{"compound": "FeNiCu2", "space_group": "P4mm, #99", "method": "optPBE-vdW", "total magnetic moment per atom [μB/atom]": 0.75}
{"compound": "UCu2Si2", "space_group": "I4/mmm, #139", "experiment": "net moment 0.35 μB/atom (at 2 K, by magnetisation measurements, on a single crystal)", "method": "AM05+SOC", "total magnetic moment per atom [μB/atom]": 0.00}
{"compound": "CrCo5", "space_group": "Cmmm, #65", "method": "rev-vdW-DF2+SOC", "remark": "doubtful", "total magnetic moment per atom [μB/atom]": 0.56}
{"compound": "Cs2RuI6", "space_group": "Fm-3m, #225", "system": "in the Rb2RuI6 lattice", "method": "GGA-PBEsol", "remark": "doubtful: the smearing may have much effect on the result", "total magnetic moment per atom [μB/atom]": 0.22}